Computed values

* Hf$_5$Sc (P-62m), at 4 GPa: DFT (PBE) computed energy band gap 0.00 eV
* TaSbO5 (Cmcm): optB88-vdW computed energy band gap 0.79 eV
* LuNi$_4$Si$_4$Y (C2/m), -0.75% biaxial strain in the (001) plane: DFT (PBE) computed energy band gap 0.00 eV
* In6GaAlN8 (Pm, monoclinic), P = 3 GPa: DFT-LDA (remark: doubtful: the gap is so narrow that the bands may be crossed or inverted) computed energy band gap 0.06 eV
* GeO$_8$SiSn$_2$ (C2), +0.75% biaxial strain in the (100) plane: HSE06@PBE computed energy band gap 4.43 eV
* Li$_2$O$_3$Si (Cmc2$_1$): DFT (PBEsol) computed energy band gap 5.15 eV
* BiTaSe4, sheet: MS2 computed energy band gap 0.00 eV
* NaCl-type SeSr: DFT (PBEsol) computed energy band gap 2.03 eV; vs observed: band gap 3.81 eV (NaCl structure, 2 K, indirect, X-Gamma)
* C$_8$GeSi$_7$ (P3m1), +2% uniaxial strain along [0001]: GFN1-xTB (tight binding) computed energy band gap 2.44 eV
* CdHg$_2$S$_2$Te$_2$Zn (P3m1), +2% biaxial strain in the (0001) plane: revPBE computed energy band gap 0.00 eV
* paraelectric LiNbO$_3$ (R-3c): PBE0@PBE computed energy band gap 5.13 eV; vs observed: LiNbO3 (R3c): optical gap 3.72 eV (single crystal, undoped)
* SnMoS4 (Cm), -1.5% biaxial strain in the (100) plane: revPBE computed energy band gap 0.00 eV
* AlIn$_4$P$_5$ (Imm2), at 6 GPa: HSE06@PBE computed energy band gap 2.04 eV; vs observed: Al0.2In0.8P (P63mc): band gap 1.8 eV (nanostructure, 300 K, broad cathodoluminescence peak assigned to the shell)
* CaPbF4 (P4/nmm): GLLB-SC computed energy band gap 6.89 eV
* rhombohedral BaO$_3$Ti, +0.8% biaxial strain in the (0001) plane: GW (G0W0@PBE) computed energy band gap 4.32 eV; vs observed: unstrained BaO3Ti (tetragonal, P4mm): band gap 3.2 eV
* Mo$_3$O$_{12}$W, two-dimensional (2D) nanosheet: HSE06@PBE computed energy band gap 2.93 eV
* AlCdInTe$_4$ (I-4): HSE06@PBE computed energy band gap 2.00 eV
* HfPtS$_4$ (P2/m), -3% uniaxial strain along [001]: revTPSS computed energy band gap 0.59 eV
* In3AlN4 (P3m1): PBE0@PBE computed energy band gap 1.81 eV
* Ba$_3$O$_9$TaTi$_2$ (P4/mmm), -1% biaxial strain in the (001) plane: WC computed energy band gap 0.00 eV
* Ba$_3$Bi$_3$La$_2$ (P-4m2): DFT (PBEsol) computed energy band gap 0.00 eV
* PbS$_2$Sb$_2$Te$_2$ (R3m): HSE06 hybrid DFT computed energy band gap 0.16 eV
* As$_2$Ga$_2$InSb (P3m1), -2.4% uniaxial strain along [1-100]: PBE+D3(BJ) computed energy band gap 0.00 eV
* N$_2$OTi$_2$ (Cmc2$_1$), +1% uniaxial strain along [100]: LDA+U computed energy band gap 2.16 eV